First-principles data

- Ca₁₆Hf₁₅TeO₄₈ (P1): r2SCAN bulk modulus 158 GPa
- Ta₂CP (P6₃/mmc): r2SCAN bulk modulus 252 GPa
- NbW₂B (Pmmn): r2SCAN bulk modulus 300 GPa
- Mg₃B₄ (R-3m): r2SCAN bulk modulus 113 GPa
- Mg2C3 (C2/m): r2SCAN bulk modulus 117 GPa; vs lab value: bulk modulus = 103 GPa (β, monoclinic)
- 3R-MoS₂ (R3m): r²SCAN+rVV10 bulk modulus 58 GPa; vs lab value: bulk modulus = 49 GPa (3-layer polytype, powder, 300 K, synchrotron X-ray diffraction)
- Ni₂GeSi (P2₁/c): r2SCAN bulk modulus 163 GPa
- BeAl₂GeAs₄ (I-4): r²SCAN+rVV10 bulk modulus 78 GPa
- Ga₄AlN₅ (I-4m2): r²SCAN+rVV10 bulk modulus 203 GPa
- AgInSe2 (R-3m): r²SCAN+rVV10 bulk modulus 72 GPa; vs lab value: AgInSe2 (chalcopyrite, I-42d): bulk modulus = 42 GPa
- Li3TlGa2O6 (Cmc21): r²SCAN+rVV10 bulk modulus 97 GPa
- CsSr₂LaRu₄Ir₄Si₄As₄ (P4mm): r2SCAN bulk modulus 85 GPa
- Ni7Pd2B8 (C2/m): r2SCAN bulk modulus 257 GPa
- Y₄MgSi₃ (I4/mcm): r2SCAN bulk modulus 76 GPa
- AcNi2B2C (I4/mmm): r2SCAN bulk modulus 161 GPa
- Rh2TlAs2 (I4/mmm): r2SCAN bulk modulus 59 GPa
- NaSr₄O₄F (I4/m): r2SCAN bulk modulus 77 GPa
- Ba₂MoO₅ (Pna2₁): r²SCAN+U bulk modulus 68 GPa
- La3ZnAlSeS6 (P21): r²SCAN+rVV10 bulk modulus 64 GPa
- WReOs₂ (Cmcm): r2SCAN bulk modulus 387 GPa
- Zr₂S (P6₃/mmc): r²SCAN+rVV10 bulk modulus 128 GPa
- HfTi₂TaNbC₅ (Cm): r2SCAN bulk modulus 283 GPa
- Y₁₈MnMo₅O₃₆ (P-1): r²SCAN+U bulk modulus 158 GPa
- Ag8Mn7HfF48 (P-1): r²SCAN+U bulk modulus 32 GPa